First-principles data

formula & space group & system & method & remark & result & experimental value \\
\hline
InScPI & P4mm & at 3 GPa & optB88-vdW & - & density of states within about 0.2 eV of the Fermi level 0.226 states/eV per atom; mean Fermi velocity 3.479 10⁵ m/s & - \\
tausonite (O3SrTi) & - & -0.75% equibiaxial strain in (001) & LDA & doubtful & hole mass (harmonic mean over directions) 1.107 m_e & - \\
CdHgS2 & P3m1 & +2% uniaxial strain along [0001], other dimensions held & PET-MAD-S 1.6 (machine-learned potential) & - & lowest optical phonon at the zone centre (negative if imaginary) 33.01 cm⁻¹ & - \\
rhombohedral scandium indium boride (ScIn3B3) & R3m & +1.5% equibiaxial strain in (0001) & PET-OMat-S (machine-learned potential) & - & volume 21.7 Å³ per atom & - \\
trigonal C8Si7Sn & P3m1 & - & PET-MAD-S 1.6 (machine-learned potential) & - & formation energy -0.12 eV per atom & - \\
CuCl2 & - & sheet, -3% uniaxial strain in its plane, at right angles to a shortest lattice vector & PBE & - & work function 6.48 eV & - \\
monoclinic CNNbTi & Cm & - & optB86b-vdW & - & density of states within about 0.4 eV of the Fermi level 0.353 states/eV per atom & - \\
orthorhombic hafnium titanium tungsten oxide (Hf2TiWO8) & Pmmm & +2.4% uniaxial deformation along [100], cell otherwise fixed & PBEsol & - & mean distance to the nearest neighbour 2.033 Å; shortest distance from O to its first shell of neighbours 2.004 Å; longest distance from O to its first shell of neighbours 2.096 Å & - \\
titanium nitride (TiN) & - & with the lattice vectors of ZrN & LDA & - & elastic constant C44 130.8 GPa; Poisson's ratio (Hill average) 0.126; longitudinal speed of sound in a polycrystal 6.938 km/s; transverse speed of sound in a polycrystal 4.540 km/s; elastic Debye temperature 653.8 K & unstrained TiN (B1, Fm-3m): Debye temperature = 636 K (calorimetric, computed per mole of metal atoms only, low-temperature specific heat); unstrained TiN (cubic, Fm-3m): Poisson's ratio = 0.19 \\
orthorhombic scandium barium niobium oxide (ScBa2NbO6) & Amm2 & with the lattice vectors of ScPb2NbO6 & PBE & - & mean distance to the nearest neighbour 2.139 Å; mean distance from the Ba site to its 3 nearest neighbours 2.806 Å & - \\
Ni6GeSi5 & Pmm2 & -1.2% biaxial strain in the (001) plane & PBEsol & - & lattice constant a 2.986 Å; lattice constant b 3.226 Å; lattice constant c 14.19 Å; density 6.867 g/cm³; mean distance to the nearest neighbour 2.337 Å; shortest distance from Si to its first shell of neighbours 2.323 Å & - \\
TlI & F-43m & - & rev-vdW-DF2 & - & formation energy -0.68 eV per atom & TlI (Cmcm): formation enthalpy = -123.9 kJ/mol (298 K) \\
hexagonal In2SeTe & P-6m2 & +4.5% equibiaxial strain in (0001) & LDA & - & volume 33.1 Å³ per atom & - \\
monoclinic tungsten molybdenum oxide (WMo3O12) & Pm & - & rVV10 & - & formation energy -2.13 eV per atom & - \\
rhombohedral Al8AsP4Sb3 & R3m & - & PBEsol & - & electron effective mass 0.33 electron masses & - \\
rhombohedral zinc cadmium telluride (ZnCdTe2) & R3m & +2.25% equibiaxial strain in (0001) & HSE06 & - & calculated smallest direct gap 1.377 eV & - \\
monoclinic FeSSeZn & Cm & - & PBEsol & doubtful & density of states within about 0.4 eV of the Fermi level 0.734 states/eV per atom & - \\
monoclinic C2GdKO6 & C2/c & - & PBE+U & - & volume 14.0 Å³ per atom & - \\
ScAlN2 & R-3m & - & PBE & - & formation energy -1.47 eV per atom & - \\
rhombohedral scandium indium nitride (Sc3InN4) & R-3m & - & r2SCAN+D3(BJ) & - & electron effective mass 0.45 electron masses & - \\
orthorhombic AlB2In3N6 & Amm2 & - & rev-vdW-DF2 & - & volume 13.5 Å³ per atom & - \\
NiFe & Pmm2 & - & LDA & - & volume 10.4 Å³ per atom & NiFe (P4/mmm): volume = 11.49 Å³/atom (diffraction) \\
orthorhombic ClHgPSr & Pmm2 & - & MACE-MPA-0 (machine-learned potential) & - & volume 30.2 Å³ per atom & - \\
orthorhombic La-Al-In compound La2Al3In & Pmm2 & +1% equibiaxial strain in (001) & PBE & - & density of states within about 0.2 eV of the Fermi level 0.527 states/eV per atom & - \\